Simulation summary

compound & space group & case & experiment & functional & remark & result \\
\hline
SrCaZrMnO6 & Pmmm & - & - & LDA & - & largest on-site spin moment 2.554 μ_B \\
AgCuS & Cmcm & - & volume = 18.00 Å³/atom (diffraction) & LDA & doubtful: it relaxed to a cell whose proportions differ from the given one's by over 8% & volume 16.3 Å³/atom \\
hexagonal Al1 Ga1 In2 S6 & #187 & - & - & GGA-PBEsol & - & volume 20.6 Å³/atom \\
trigonal Mo2 S2 Se1 Te1 & #156 & under biaxial strain of +1.2% in the (0001) plane & - & PBE+D3(BJ) & doubtful: the gap is so narrow that the bands may be crossed or inverted & calculated band-gap energy 0.10 eV \\